## ordered Ga₀.₅Al₀.₅P (space group P4̄m2), -1% biaxial strain parallel to (001)
r2SCAN meta-GGA results
average volume per atom: 20 Å³/atom

## ScPbS₂ (space group P4/mmm)
DFT-LDA results
average volume per atom: 21 Å³/atom

## Mo (space group Im-3m)
GGA-PBE results
average volume per atom: 16 Å³/atom
lab value: volume = 15.57 Å³/atom (diffraction)

## hcp Re
r2SCAN meta-GGA results
average volume per atom: 15 Å³/atom
lab value: volume = 14.71 Å³/atom (diffraction)

## ordered In₀.₂₅Sc₀.₂₅Al₀.₅N (space group I4̄)
PET-MAD-S 1.6 (machine-learned potential) results
average volume per atom: 13 Å³/atom

## InAlO3 (space group R3m), -2.4% biaxial strain in the (0001) plane
MACE-MPA-0 (machine-learned potential) results
average volume per atom: 11 Å³/atom

## body-centered tetragonal In, uniaxial strain ∥ [100]: +1.2%
DFT-LDA results
average volume per atom: 25 Å³/atom
lab value: unstrained In (I4/mmm): volume = 26.02 Å³/atom (diffraction)

## 3C-SiC (space group F4̄3m), +0.5% biaxial strain parallel to (001)
Tersoff (force field) results
average volume per atom: 10 Å³/atom
lab value: unstrained SiC (F-43m): volume = 10.35 Å³/atom (diffraction)

## rock-salt NaF (space group Fm3̄m)
r²SCAN+rVV10 results
average volume per atom: 12 Å³/atom
lab value: volume = 12.44 Å³/atom (303 K, diffraction)

## B3 BeTe, -1.6% biaxial strain parallel to (001)
GFN1-xTB (tight binding) results
average volume per atom: 21 Å³/atom

## zinc-blende AlAs (space group F-43m), -0.8% biaxial strain in the (111) plane
PET-MAD-S 1.6 (machine-learned potential) results
average volume per atom: 23 Å³/atom
lab value: unstrained AlAs (F-43m): volume = 22.67 Å³/atom (diffraction)

## hcp Y, at 1 GPa
SCAN results
average volume per atom: 32 Å³/atom
lab value: Y (P63/mmc) at ambient pressure: volume = 33.18 Å³/atom (diffraction)

## rhombohedral KNbO₃, uniaxial strain ∥ [0001]: +0.5%
GGA-PBE results
average volume per atom: 13 Å³/atom
lab value: unstrained KNbO3 (P4mm): volume = 12.98 Å³/atom (diffraction)

## Ti₂MoCN₂ (space group I4/mmm)
GGA-PBEsol results
average volume per atom: 10 Å³/atom

## LaSF (space group P4/nmm), -1.5% biaxial strain parallel to (001)
PET-MAD-S 1.6 (machine-learned potential) results
average volume per atom: 19 Å³/atom
lab value: unstrained LaSF (P4/nmm): volume = 18.96 Å³/atom (diffraction)

## SrCu₂Ge₂ (space group I4/mmm)
r2SCAN meta-GGA results
average volume per atom: 18 Å³/atom

## TaTiC₂ (space group R3̄m)
GGA-PBEsol results
average volume per atom: 10 Å³/atom

## PtS (space group P4₂/mmc), -1% biaxial strain parallel to (001)
AM05 results
average volume per atom: 18 Å³/atom
lab value: unstrained PtS (P42/mmc): volume = 18.36 Å³/atom (diffraction)

## cubic TaC, at 12 GPa
GGA-PBEsol results
average volume per atom: 11 Å³/atom
lab value: TaC (Fm-3m) at ambient pressure: volume = 11.04 Å³/atom (diffraction)

## LiAlSi (space group P4/nmm)
PBE+D3(BJ) results
average volume per atom: 17 Å³/atom
lab value: LiAlSi (F-43m): volume = 17.38 Å³/atom (diffraction)

## wurtzite GaN (space group P63mc), -3% uniaxial strain along [0001]
Stillinger-Weber (force field) results
average volume per atom: 11 Å³/atom
lab value: unstrained GaN (P63mc): volume = 11.52 Å³/atom (diffraction)

## Nb₃Ir (space group Pm3̄n)
r2SCAN meta-GGA results
average volume per atom: 17 Å³/atom
lab value: volume = 16.89 Å³/atom (diffraction)

## α-Li₂O
DFT-LDA results
average volume per atom: 8 Å³/atom
lab value: volume = 8.19 Å³/atom (diffraction)

## Nb
GGA-PBEsol results
average volume per atom: 17 Å³/atom
lab value: volume = 18.07 Å³/atom (diffraction)

## PtCuAl₃ (space group P3m1)
DFT-LDA results
average volume per atom: 15 Å³/atom

## galena (PbS)
LAK results
average volume per atom: 28 Å³/atom
lab value: volume = 26.06 Å³/atom (250 K, diffraction)

## hcp Sr (space group P6₃/mmc)
r2SCAN meta-GGA results
average volume per atom: 57 Å³/atom
lab value: Sr (Fm-3m): volume = 56.32 Å³/atom (diffraction)

## B2 IrGa
r2SCAN meta-GGA results
average volume per atom: 14 Å³/atom
lab value: volume = 13.55 Å³/atom (diffraction)

## rhombohedral Al4C3 (space group R-3m), at 20 GPa
GGA-PBE results
average volume per atom: 11 Å³/atom
lab value: Al4C3 (R-3m) at ambient pressure: volume = 11.42 Å³/atom (diffraction)

## ordered In₀.₇₅Al₀.₂₅N (space group R3̄m)
rev-vdW-DF2 results
average volume per atom: 12 Å³/atom

## TiSiO₄ (space group I4̄m2)
GGA-PBEsol results
average volume per atom: 21 Å³/atom

## rock-salt LiI
r2SCAN meta-GGA results
average volume per atom: 27 Å³/atom
lab value: volume = 27.00 Å³/atom (diffraction)